First-principles data

compound; space group; case; observed; theory; result
HfSn; P213; -; -; DFT (r2SCAN); total magnetic moment per atom 0.00 μB/atom
Ta5Ru3; No. 65; -; -; DFT (r2SCAN); "shear modulus 106 GPa; elastic modulus 280 GPa"
In7Te10; No. 155; -; volume = 35.52 Å³/atom (diffraction); DFT (r2SCAN); atomic volume 38.0 A^3/atom
2H-Ag(0001) slab; -; -; -; DFT (r2SCAN); "r²SCAN ΔE_ads(H) 0.17 eV; ΔE_ads(OOH) at the r²SCAN level 3.835 eV; r2SCAN adsorption energy of H relative to that of OOH -3.67 eV"
Ca6Al2O(31-1) slab; No. 12; -; -; DFT (r2SCAN); surface energy γ 0.60 J m⁻²
CaTi3O; No. 63; -; -; DFT (PBEsol); "shear modulus 39 GPa; elastic modulus 98 GPa"
CsBaAsS4; No. 62; -; -; DFT (r2SCAN); "shear modulus 9 GPa; elastic modulus 22 GPa"
Lu8Y7CrO24; P-3m1; -; -; r2SCAN0; "maximum local moment m_max 2.62 Bohr magnetons; volume magnetization μ_0M 0.06 T"
Rb3SrNb4(PO4)8; No. 12; -; -; hybrid DFT (HSE06); formation energy -2.56 eV per atom
CrGeSbO6; No. 102; -; -; HSE06 (on a learned potential's structures, which DFT didn't relax again where its forces were small, with any size correction from that potential's own relaxations, and in HSE06's lattice); lowest barrier to long-range interstitial Cu migration with the HSE06 hybrid functional 0.651 eV
Sc4GeS3; I4/mmm; -; -; r2SCAN+rVV10; B_0 100 GPa
ordered Hf0.25Zr0.75O2; No. 2; -; -; DFT (r2SCAN); total (electronic + ionic) dielectric constant 19.4
Cs5AsS4Cl2; Amm2; -; -; DD-r2SCANH with spin-orbit coupling; theoretical band gap E_g 5.03 eV
Hf2AlB; No. 194; -; -; DFT (r2SCAN); B_0 112 GPa
CaPd2Cu3; Cmmm; -; -; DFT (r2SCAN); formation energy -0.35 eV per atom
Ca2ZnN2; No. 139; -; smallest direct gap = 1.9 eV (crystalline Ca2ZnN2, powder); hybrid DFT (HSE06); "theoretical smallest direct gap 1.95 eV; crystal density 3.59 g cm⁻³; energy relative to the most stable decomposition products -97 meV atom⁻¹"
ScFeSi; No. 62; -; -; DFT (r2SCAN); "shear modulus 70 GPa; elastic modulus 173 GPa"
V3Sb4; No. 12; -; -; r2SCAN+rVV10; total magnetic moment per atom 0.00 μB/atom
Ag2CdSiTeS3; No. 8; Ge_Te; -; the study of a defect (r2SCAN, along one configuration coordinate); "full width at half maximum of the defect emission at 300 K 0.32 eV; Huang-Rhys factor of the defect 12.9"
Zr2Ni3; Fdd2; (101) surface, no spin; -; DFT (r2SCAN); surface energy γ 1.93 J m⁻²
Zr2TaTe6; No. 12; -; -; optB86b-vdW; atomic volume 28.6 A^3/atom
TaMoN; No. 129; -; -; DFT (LDA); formation energy -1.03 eV per atom
ZrSI; No. 59; scheme: MBD-FI, parts: layers; -; HSE06+TS (on r2SCAN+rVV10's structures); HSE06+TS exfoliation energy 22.2 meV/Å^2
Ba11Sr4CaO16(001) slab; No. 139; -; -; DFT (r2SCAN); surface energy γ 0.44 J m⁻²